| compound | space group | case | functional | remark | result | lab value |
|---|---|---|---|---|---|---|
| B2 CoFe | Pm-3m | (110) surface, 4.0 Å film | DFT (LDA) | - | total magnetic moment per atom 2.2 Bohr magnetons per atom | - |
| In$_{3}$GaTe$_{2}$Se$_{2}$ | C2, no. 5 | - | DFT (PBEsol) | - | formation energy -0.3 eV atom⁻¹ | - |
| B1 magnesium oxide | - | (001) surface, 17.0-Å-thick slab | DFT (PBE) | - | ionisation energy 5.2 eV | MgO (Fm-3m): ionisation energy 6.7 eV (MIES) |
| Ca$_{2}$Pb$_{3}$Sb$_{3}$ | P-4m2, no. 115 | - | DFT (PBE) | - | cell volume per atom 29 Å³ per atom | - |
| aluminum nitride (AlN) | - | (10-10)-oriented film, approximately 14 Å thick, with Sc on the outermost Al sites | DFT (PBE) | - | nearest-neighbor distance averaged over all atoms 1.906 Å; vertical distance between the top and bottom atoms 12.07 Å; substituent–host nearest-neighbor distance in the film 2.005 Å | - |
| MoWN$_{2}$ | P3m1, no. 156 | - | DFT (PBEsol) | - | electronic DOS in a window of about ±0.4 eV centered on the Fermi energy 0.391 states/eV per atom | - |
| NiSi2 | Fm-3m | neutral Ni vacancy, 24-atom cell, Ni-rich | DFT (PBEsol) | - | ΔE$_{f}$ 2.4 eV | - |
| epsilon-FeSi-type nickel monosilicide | - | (001) surface, 11.2-Å-thick slab | optB88-vdW | - | work function φ 4.9 eV | NiSi (Pnma): work function 4.82 eV |
| SnGeSi | Cm, no. 8 | - | DFT (LDA) | - | cell volume per atom 25 Å³ per atom | - |
| α-lithium aluminate | - | substitutional F impurity at the O site (F$_{O}$), biaxially strained by -0.75% in the (0001) plane ({111} in cubic notation), substituted fraction 1/14 | SevenNet-0 (machine-learned potential) | - | substitution energy E$_{sub}$ 2.7 eV | - |
| AlCu | R-3m | - | DFT (PBEsol) | - | formation energy -0.1 eV atom⁻¹ | AlCu (C2/m): formation enthalpy -9.8 kcal/mol (298 K) |
| CoCuSn$_{2}$ | P-3m1, no. 164 | - | DFT (PBEsol) | - | θ$_{D}$ from elastic constants 302.2 K | - |
| wurtzite CdTe | P63mc | (10-10) surface, 7.9 Å film | DFT (LDA) | - | CBM depth below vacuum 4.1 eV | CdTe (F-43m): electron affinity 4.28 eV |
| W$_{2}$TeMoO$_{12}$ | Pmmm, no. 47 | - | MACE-MPA-0 (machine-learned potential) | - | highest Γ-point phonon frequency of the simulation cell 975.0 cm⁻¹ | - |
| Co$_{3}$GaSnS$_{2}$ | R-3m, no. 166 | substitutional Al impurity at the Ga site (Al$_{Ga}$), 1-in-4 replacement | DFT (PBE) | doubtful: it includes the strain energy of another functional's geometry | substitution energy E$_{sub}$ -0.2 eV | - |
| Sn2CGe | P3m1 | (11-20) surface, 3.9 Å film | DFT (PBE) | doubtful: the gap is so narrow that the bands may be crossed or inverted | calculated bandgap 0.1 eV | - |
| t-hafnium oxide | - | (100) surface, 5.3-Å-thick slab | DFT (PBE) | - | surface energy γ 1.9 J/m² | - |
| Ru$_{2}$Al$_{3}$ | I4/mmm, no. 139 | - | DFT (PBEsol) | - | electronic DOS in a window of about ±0.4 eV centered on the Fermi energy 0.319 states/eV per atom | - |
| barium manganese arsenide (BaMn$_{2}$As$_{2}$) | I4/mmm, no. 139 | substitutional La impurity at the Ba site (La$_{Ba}$), 1-in-5 replacement | DFT (r2SCAN) | - | total spin moment m$_{s}$ of the cell 0.005 μ_B; max. atomic spin moment m$_{s}$ 3.805 μ_B | - |
| BaCu$_{2}$Se$_{2}$ | I4/mmm, no. 139 | neutral Se vacancy (V$_{Se}$), 25-atom simulation cell, with respect to the elemental phases | PET-MAD-S 1.6+D3(BJ) (machine-learned potential) | - | ΔE$_{f}$ 3.2 eV | - |
| 3R-TaS2 | R3m | - | DFT (LDA) | - | electronic DOS in a window of about ±0.2 eV centered on the Fermi energy 0.743 states/eV per atom; average electron speed at the Fermi level 2.780 10⁵ m/s | - |
| ordered ZnS₀.₂₅Se₀.₂₅Te₀.₅ | P3m1 | - | Stillinger-Weber (force field) | - | G$_{VRH}$ 34.13 GPa; E$_{Hill}$ 90.41 GPa; elastic modulus C$_{11}$ 153.0 GPa; elastic modulus C$_{12}$ 75.24 GPa; elastic modulus C$_{13}$ 53.08 GPa; elastic modulus C$_{33}$ 117.1 GPa | - |
| Mg$_{4}$CdO$_{5}$ | Immm, no. 71 | - | DFT (PBE) | - | B$_{0}$ 145 GPa | - |
| IrPd | R-3m, no. 166 | (11-20) surface, 9.5-Å-thick slab | DFT (PBEsol) | - | electronic DOS in a window of about ±0.2 eV centered on the Fermi energy 1.620 states/eV per atom | - |
| ScAlN$_{2}$ | P3m1, no. 156 | (11-20) surface, 10.0-Å-thick slab | DFT (LDA) | doubtful: it includes the strain energy of another functional's geometry | surface energy γ 1.6 J/m² | - |
| TaNbCN | R3m, no. 160 | (11-20) surface, 6.3-Å-thick slab | DFT (PBEsol) | - | nearest-neighbor distance averaged over all atoms 2.086 Å; geometric slab thickness excluding atomic radii 4.758 Å; minimum interatomic distance 2.024 Å | - |
| Mg2Cd4SSe5 | P3m1 | - | PBE+D3(BJ) | - | conduction-band effective mass 0.11 m0 | - |
| HfTaN2 | P-6m2 | - | DFT (PBE) | - | electronic DOS in a window of about ±0.4 eV centered on the Fermi energy 0.321 states/eV per atom | - |
| AlVC$_{2}$ | P3m1, no. 156 | neutral Al-on-vanadium antisite (Al$_{V}$) (5-fold site), 32-atom simulation cell, with respect to the elemental phases | DFT (PBE) | - | ΔE$_{f}$ 0.9 eV | - |
| MgAl$_{7}$ | R-3m, no. 166 | - | DFT (PBEsol) | - | calculated bandgap 0.0 eV | - |
| HfZrSn2Se8 | C2 | - | r2SCAN+rVV10 | doubtful: it includes the strain energy of another functional's geometry | formation energy -0.7 eV atom⁻¹ | - |
| PtCu$_{2}$ | P2$_{1}$/m, no. 11 | (010) surface, 4.1-Å-thick slab | DFT (r2SCAN) | - | electronic DOS in a window of about ±0.2 eV centered on the Fermi energy 0.646 states/eV per atom | - |